{"formula": "Pt₅Ag₄B (platinum silver boride)", "sg": "#8", "xc": "r²SCAN", "atomic volume [Å³ per atom]": 15.2}
{"formula": "GaMn₁₁Ge₁₁BO₃₆", "sg": "#1", "xc": "HSE", "remark": "the magnetic order is undecided", "magnetic moment per atom [μB/atom]": 0.08}
{"formula": "Mg3Hg4Si3S13", "sg": "P-43n", "xc": "r2SCAN+rVV10", "formation energy [eV/atom]": -0.67}
{"formula": "Mn₄(OH)₉F₇·H₂O", "sg": "#1", "xc": "r2SCAN+rVV10", "shear modulus G [GPa]": 29, "Young's modulus E [GPa]": 73}
{"formula": "Ca₄Ti₃O₁₀ (calcium titanium oxide)", "sg": "#26", "case": "(001) slab", "xc": "r²SCAN", "surface formation energy [J/m^2]": 1.15}
{"formula": "TlAlO₂ (thallium aluminum oxide)", "sg": "#33", "case": "(110) slab", "xc": "r²SCAN", "E_vac − E_VBM [eV]": 5.34}
{"formula": "AcLaB₄C₂", "sg": "#166", "xc": "r²SCAN", "formation energy [eV/atom]": -0.45}
{"formula": "Ga₂InZnAs₃Te", "sg": "#31", "xc": "r2SCAN+rVV10", "formation energy [eV/atom]": -0.40}
{"formula": "Sr₃Ga₃Ge₂TaO₁₄", "sg": "#150", "xc": "G0W0 with spin-orbit coupling", "calculated band gap [eV]": 6.12}
{"formula": "SrHf2N3", "sg": "C2/m", "xc": "r²SCAN", "bulk modulus [GPa]": 194}
{"formula": "Sc3SiTe2", "sg": "C2/m", "xc": "r²SCAN", "magnetic moment per atom [μB/atom]": 0.00}
{"formula": "MgThAsN", "sg": "#166", "xc": "r²SCAN", "atomic volume [Å³ per atom]": 20.3}
{"formula": "Li₂ZnSnS₃ (lithium zinc tin sulfide)", "sg": "#160", "xc": "r²SCAN", "formation energy [eV/atom]": -0.98}
{"formula": "Ba₄P₂S (201̄)", "sg": "#9", "xc": "r2SCAN+rVV10", "surface formation energy [J/m^2]": 0.70}
{"formula": "SrAl2C2", "sg": "P-3m1", "xc": "HSEsol", "formation energy [eV/atom]": -0.18}
{"formula": "Cs₄Zr₅O₁₂ (cesium zirconium oxide)", "sg": "#164", "case": "(0001) slab", "xc": "r2SCAN+rVV10", "surface formation energy [J/m^2]": 0.36}
{"formula": "CsIn₂Te₄ (cesium indium telluride)", "sg": "#2", "xc": "HSE", "calculated band gap [eV]": 1.61}
{"formula": "MgHg(SH)SCl", "sg": "P21/m", "xc": "HSE06+D3", "atomic volume [Å³ per atom]": 20.2}
{"formula": "MgSb2O4", "sg": "P42/mbc", "case": "Sn on Sb's site", "xc": "the study of a defect (r2SCAN, along one configuration coordinate)", "Huang-Rhys factor of the defect": 12.8}
{"formula": "MoLa₁₅O₁₆Se₄S₈ (102)", "sg": "#25", "xc": "r²SCAN", "remark": "may be polar", "surface formation energy [J/m^2]": 0.74}
{"formula": "LiMg4AlV4O10", "sg": "P-1", "xc": "r2SCAN+U", "formation energy [eV/atom]": -2.66}
{"formula": "BaSn2Bi", "sg": "R-3m", "case": "neutral Bi vacancy, Bi-rich", "xc": "r2SCAN+rVV10", "defect formation enthalpy ΔHf [eV]": 0.50}
{"formula": "CuCd₂InSe₄ (copper cadmium indium selenide)", "sg": "#8", "xc": "r2SCAN+rVV10", "bulk modulus [GPa]": 56}
{"formula": "Zr2CrAl3", "sg": "R-3m", "case": "(11-20) surface", "xc": "r²SCAN", "surface formation energy [J/m^2]": 1.86}
{"formula": "MgHf3N4", "sg": "I4/mmm", "xc": "r²SCAN", "crystal elongation from the Wulff construction": 1, "flatness of the Wulff construction": 1.05, "average surface energy γ_avg of the Wulff particle [J/m^2]": 1.64, "formation energy E_f of 5 nm NPs [eV/atom]": -1.641, "sphericity of the Wulff shape": 0.82}
{"formula": "Mn-Co compound MnCo", "sg": "#221", "case": "(110) slab", "xc": "r²SCAN", "surface formation energy [J/m^2]": 2.44}
{"formula": "Ag3VO4", "sg": "C2/c", "xc": "HSEsol", "formation energy [eV/atom]": -1.15}
{"formula": "Sc-Ir compound ScIr₇", "sg": "#225", "case": "Cu as a dilute alloying solute", "xc": "r²SCAN", "copper heat of solution [eV]": 0.22, "dissolution energy of copper at saturation [eV]": 0.22, "V(cell with one Cu solute) − V(pristine cell) [Å³]": -4.4, "solution enthalpy difference (at saturation minus from the element) [eV]": 0.00}
{"formula": "Mg3Zn11O14", "sg": "Cm", "xc": "r2SCAN+rVV10", "shear modulus G [GPa]": 42, "Young's modulus E [GPa]": 115}
{"formula": "Rb₂GdYO₄ (rubidium gadolinium yttrium oxide)", "sg": "#10", "xc": "r2SCAN+rVV10", "shear modulus G [GPa]": 52, "Young's modulus E [GPa]": 130}
{"formula": "PrCuO₂ (praseodymium copper oxide)", "sg": "#166", "xc": "r²SCAN", "atomic volume [Å³ per atom]": 17.7, "experimental value": "volume 17.34 Å³/atom (diffraction)"}
{"formula": "PdSnTe (palladium tin telluride)", "sg": "#61", "case": "(001) slab", "xc": "r²SCAN", "surface formation energy [J/m^2]": 0.38}